ordered KTa0.5Nb0.5O3 (P4/mmm, no. 123) by DFT (PBE) → lowest zone-center optical phonon frequency (negative if imaginary) -215.7 cm^-1
Li2CrF6 (P42/mnm, no. 136), +0.5% uniaxial strain along [001] by DFT (PBEsol) → net spin moment 0.22 Bohr magnetons per atom
SbFeO3 (R3m, no. 160), +1.5% uniaxial strain along [0001] by DFT (PBE) → net spin moment 0.00 Bohr magnetons per atom
rock-salt aluminum nitride by WC (remark: doubtful: it includes the strain energy of another functional's geometry) → ΔE relative to the WZ phase 119.8 meV/atom
Sr2TiRuO6 (I4/m, no. 87), +1.5% uniaxial strain along [001] by DFT (PBE) → D(E) averaged from about 0.2 eV below to about 0.2 eV above EF 0.249 states/eV per atom, DOS spin polarization near EF -72.53 %, max. atomic spin moment ms 1.292 μB
TiVGe2 (Pmmm, no. 47) by DFT (PBEsol) → mean atomic volume 14.7 Å^3/atom
GeBi4Te7 (P-3m1, no. 164), -0.5% uniaxial strain along [0001] by rev-vdW-DF2 → strain energy Es 0.131 meV/atom, tension-positive uniaxial stress -0.147 GPa
ordered In0.75Al0.25N (Pm, no. 6), -0.75% uniaxial strain along [010] by GFN1-xTB (tight binding) → strain energy Es 0.259 meV/atom, tension-positive uniaxial stress -0.707 GPa
Mn2PCl (R3m, no. 160) by PET-OMat-S (machine-learned potential) (remark: doubtful: it relaxed to a cell whose proportions differ from the given one's by over 8%) → ΔHf -0.38 eV atom⁻¹
Pb3ZrTi2O9 (P4mm, no. 99) by DFT (PBE) → calculated minimum direct band gap 2.800 eV
CdGe2Te3 (P-3m1, no. 164) by SevenNet-l3i5 (machine-learned potential) → bulk modulus 46 GPa
Na4SrTe2F2 (P4/mmm, no. 123) by DFT-LDA → calculated minimum direct band gap 0.657 eV
MoSi2-type OsAl2, +1.6% biaxial strain in the (001) plane by r2SCAN meta-GGA → mean atomic volume 14.1 Å^3/atom
ordered SnS0.75Se0.25, atomically thin sheet by RPBE (remark: doubtful) → ionization energy 3.98 eV
TaNbSe3Te (P3m1) by rVV10 → mean atomic volume 24.3 Å^3/atom
ScB3N4 (Amm2, no. 38), on the lattice of AlB3N4 by rVV10 → D(E) averaged from about 0.4 eV below to about 0.4 eV above EF 0.130 states/eV per atom
YScAlN3 (Amm2, no. 38), at 4 GPa by r2SCAN meta-GGA → calculated minimum direct band gap 0.822 eV
PbWS4 (I41/a, no. 88) by PET-OMAD-S (machine-learned potential) → c44 11.72 GPa, Hill-averaged Poisson ratio 0.364, longitudinal wave velocity of the polycrystalline aggregate 3.136 km/s, polycrystalline transverse sound velocity 1.448 km/s, θD from the mean sound velocity 167.2 K
InFeNP (Pmm2, no. 25), +3% biaxial strain in the (001) plane by rev-vdW-DF2 → D(E) averaged from about 0.2 eV below to about 0.2 eV above EF 0.628 states/eV per atom, mean Fermi speed 3.350 10⁵ m/s
In3As2Sb (P3m1, no. 156) by DFT-LDA → mean atomic volume 29.6 Å^3/atom
FeCo2B (Pnma) by SCAN → D(E) averaged from about 0.4 eV below to about 0.4 eV above EF 0.649 states/eV per atom, DOS spin polarization near EF -58.06 %, max. atomic spin moment ms 2.757 μB
Mg5ZnO6 (P2/m) by PET-OMat-S (machine-learned potential) → mean atomic volume 9.7 Å^3/atom
ordered Mg0.5Zn0.5O (R3m, no. 160), +1% biaxial strain in the (0001) plane by WC → calculated energy gap 1.56 eV [experiment: Mg0.5Zn0.5O (alloy): band gap 4.5 eV (film)]
Nb2O5 (Pbam) by r2SCAN meta-GGA → calculated energy gap 2.88 eV [experiment: Nb2O5 (phase not stated): band gap 3.4 eV (approximate)]
Bi3TeSe2 (P-3m1, no. 164), +1.5% biaxial strain in the (0001) plane by GFN1-xTB (tight binding) → mean atomic volume 28.3 Å^3/atom
tetragonal PTO, +1.6% uniaxial strain along [110] by r2SCAN meta-GGA → calculated minimum direct band gap 2.602 eV
SbI3 (antimony triiodide) (P63, no. 173), -2.4% uniaxial strain along [11-20] by r2SCAN+D3(BJ) → mean atomic volume 43.0 Å^3/atom [experiment: unstrained SbI3 (R-3): volume 42.20 Å³/atom (diffraction)]
CaPbSn2O6 (Amm2, no. 38), at 8 GPa by DFT (PBE) → mean atomic volume 12.9 Å^3/atom
CsRbClI (P4mm), -3.6% biaxial strain in the (001) plane by optB88-vdW → calculated energy gap 4.09 eV
CdBr2 (cadmium(II) bromide), atomically thin sheet by GLLB-SC → electron band mass 0.44 m_e
Cu2TlTe2 (I4/mmm, no. 139) by DFT (PBEsol) → mean atomic volume 23.4 Å^3/atom
LiLaRu2O6 (P4/mmm) by DFT (PBE) → ΔHf -1.62 eV atom⁻¹